1. Al5P2As3 (R3m): SevenNet-l3i5 (machine-learned potential) elastic stiffness coefficient c44 30.15 GPa
2. fcc Ru: AM05 elastic stiffness coefficient c44 271.5 GPa, ν (Hill average) 0.255, isotropic aggregate V_P 6.990 km/s, shear sound speed (polycrystalline) 4.008 km/s, elastic Debye temperature θ_D 559.5 K; vs measured: Ru (P63/mmc): transverse speed of sound 3.93 km/s (single crystal, 295 K); Ru (hcp, P63/mmc): Poisson's ratio 0.25 (298 K, annealed), longitudinal speed of sound 6530 m/s (293 K); Ru (hexagonal, P63/mmc): Debye temperature 600 K (approximate)
3. InTl₃C₃ (P6̄m2): PET-MAD-S 1.6 (machine-learned potential) elastic stiffness coefficient c44 14.38 GPa
4. InAlO₃ (R32): MACE-MPA-0+D3(BJ) (machine-learned potential) elastic stiffness coefficient c44 84.19 GPa, ν (Hill average) 0.300, isotropic aggregate V_P 7.282 km/s, shear sound speed (polycrystalline) 3.892 km/s, elastic Debye temperature θ_D 588.3 K
5. MoNb₅N₆ (P6̄m2): PET-OMat-S (machine-learned potential) elastic stiffness coefficient c44 176.0 GPa, ν (Hill average) 0.276, isotropic aggregate V_P 8.127 km/s, shear sound speed (polycrystalline) 4.522 km/s, elastic Debye temperature θ_D 678.6 K
6. NbP (Fm3̄m): PBEsol elastic stiffness coefficient c44 43.43 GPa, ν (Hill average) 0.305, isotropic aggregate V_P 6.746 km/s, shear sound speed (polycrystalline) 3.572 km/s, elastic Debye temperature θ_D 473.5 K
7. Ti₃VWC₅ (R3m): PET-OMAD-S (machine-learned potential) elastic stiffness coefficient c44 185.9 GPa, ν (Hill average) 0.257, isotropic aggregate V_P 8.073 km/s, shear sound speed (polycrystalline) 4.620 km/s, elastic Debye temperature θ_D 716.1 K
8. ordered Mg₀.₅Zn₀.₅GeO₃ (R3): rigid-ion Morse (force field) elastic stiffness coefficient c44 59.97 GPa
9. In₃P₂As (I4̄m2): MACE-MPA-0 (machine-learned potential) elastic stiffness coefficient c44 35.62 GPa, ν (Hill average) 0.320, empirically estimated Vickers hardness 3.948 GPa, isotropic aggregate V_P 4.524 km/s, shear sound speed (polycrystalline) 2.328 km/s, elastic Debye temperature θ_D 256.8 K
10. TiNb₂Mo₃Co₇ (R3m): MACE-MPA-0 (machine-learned potential) elastic stiffness coefficient c44 67.41 GPa, ν (Hill average) 0.320, isotropic aggregate V_P 5.645 km/s, shear sound speed (polycrystalline) 2.907 km/s, elastic Debye temperature θ_D 411.1 K
11. AgCuPdAl (F-43m): PBEsol elastic stiffness coefficient c44 87.15 GPa, ν (Hill average) 0.403
12. LiCd₃ (Pm3̄m): PBE elastic stiffness coefficient c44 23.29 GPa, ν (Hill average) 0.337, isotropic aggregate V_P 3.090 km/s, shear sound speed (polycrystalline) 1.531 km/s, elastic Debye temperature θ_D 188.3 K